Simulation summary

[rMS-RPBEl] orthorhombic Ni3Cu5 (space group Fmmm, #69): near-Fermi-level density of states (DOS, window half-width ≈ 0.4 eV) = 1.064 states/eV per atom
[SevenNet-l3i5 (machine-learned potential)] V3CrPt12 (space group Im-3m): S-wave velocity of the polycrystalline material = 2.133 km s⁻¹, Debye temperature ΘD from the average sound velocity = 288.5 K
[HSE06] Nb3S4 (space group P63/m), Cu substituting for Nb, 1 in 12: substitution energy = 2.5 eV
[r²SCAN+rVV10] orthorhombic TiCoAl4 (space group Amm2, #38), neutral point defect V_Co, 36-atom cell, from the pure elements: defect formation energy = 1.3 eV
[PBEsol] CsAuZnSe2 (space group Cmme): E_form = -0.7 eV per atom
[HSE06] monoclinic FeNb2O6 (space group C2/m, #12), (0 0 1) slab, 17.9 Å film: average nearest-neighbor distance ⟨dNN⟩ = 1.853 Å, z_max − z_min of the slab's atomic positions = 17.86 Å, shortest interatomic distance = 1.765 Å
[r2SCAN] rhombohedral Ba6Ni5O15 (space group R32, #155): E_form = -2.1 eV per atom
[PBEsol] cubic RbCdF3 (space group Pm-3m), Ag substituting for Cd, 1 in 7: calculated largest eigenvalue gap in the neighborhood of the Fermi level = 2.120 eV, calculated occupied-unoccupied gap = 0.000 eV
[optB88-vdW] γ-TiAl (space group P4/mmm, #123), point defect Ru_Ti, 1 in 16 (remark: doubtful: it includes the strain energy of another functional's geometry): substitution energy = 0.1 eV
[r²SCAN-L] La2Ir5Ni5 (space group Pmmm), Cu substituting for Ir (next to 4 Ir and 4 Ni), 1 in 10: near-Fermi-level density of states (DOS, window half-width ≈ 0.4 eV) = 0.960 states/eV per atom
[optB86b-vdW] tetragonal YbRu2Si2 (space group I4/mmm, #139), neutral point defect V_Yb, 25-atom cell, from the pure elements (remark: doubtful: it includes the strain energy of another functional's geometry): defect formation energy = 4.5 eV
[PBEsol+D3(BJ)] LaAuS2 (space group R-3m), (10-10) surface, 7.7 Å film: CBM depth below vacuum = 4.0 eV
[HSE06] trigonal Y2ScN3 (space group P-3m1, #164), (11-20) slab, 5.0 Å film: calculated minimum direct band gap = 0.797 eV
[PBEsol] trigonal KFeMo2O8 (space group P-3m1, #164): highest spin moment of any atom = 3.883 μB
[HISS+SOC] La2CrO6 (space group C2/c), (001) surface, 8.0 Å film: calculated minimum direct band gap = 4.121 eV; vs experimental value: bulk La2CrO6 (C2/c): band gap = 2.39 eV (powder, diffuse reflectance absorption edge)
[BEEF-vdW] triclinic Ag3Br2Cl2 (space group P-1, #2): near-Fermi-level density of states (DOS, window half-width ≈ 0.4 eV) = 0.433 states/eV per atom